formula & space group & system & theory & result & expt. \\
\hline
Sr2P2S6 & P21/c & (10-2) face & r²SCAN & specific surface energy 0.3 J/m² & - \\
Pb2WO5 & C2/m & - & r2SCAN+U & E_f -1.8 eV per atom & - \\
K2Zn5As4 & Cmcm & - & HSE06 & theoretical band gap 1.1 eV & - \\
Ag3PbSe4 & I-42m & - & r2SCAN+rVV10 & volume per atom 27 Å3/atom & - \\
V5O9 & P1 & - & r2SCAN+U & E_f -2.5 eV per atom & V5O9 (P-1): formation enthalpy = -3380.4 kJ/mol (298 K) \\
TiNbC2 & R-3m & - & PBEsol & volume per atom 10 Å3/atom & - \\
Bi4Ta2O11 & P-1 & - & r²SCAN & bulk modulus B 88 GPa & - \\
Zn8Ta15MoN32 & P1 & - & r²SCAN & volume per atom 12 Å3/atom & - \\
Cd4ZnS5 & R3m & - & r2SCAN+rVV10 & magnetic moment per atom 0.0 μB/atom & - \\
CoPt2 & I41/amd & - & r²SCAN & volume per atom 14 Å3/atom & - \\
wurtzite MgSe & P63mc & - & r2SCAN+rVV10 & bulk modulus B 51 GPa & MgSe (Fm-3m): bulk modulus = 62.8 GPa (powder, energy-dispersive X-ray diffraction under pressure) \\
ZnAlON & Pca21 & (010) face & r2SCAN+rVV10 & semilocal ionisation potential IP = E_vac − EV 5.93 eV; EA (semi-local DFT) 3.20 eV & - \\
CsHf4S8 & R-3m & - & r2SCAN+rVV10 & crystal density 4.76 g cm⁻³; energy relative to competing phases -5 meV atom⁻¹; E_coh 5.85 eV per atom; total DOS at the Fermi energy 0.32 per eV per atom & - \\
GaO & Pbca & - & r²SCAN & magnetic moment per atom 0.0 μB/atom & - \\
Y5Bi3 & P63/mcm & - & r2SCAN+rVV10 & shear modulus 36 GPa; elastic modulus 91 GPa & - \\
Li4Zr3S8 & R-3m & - & r²SCAN & shear modulus 18 GPa; elastic modulus 49 GPa & - \\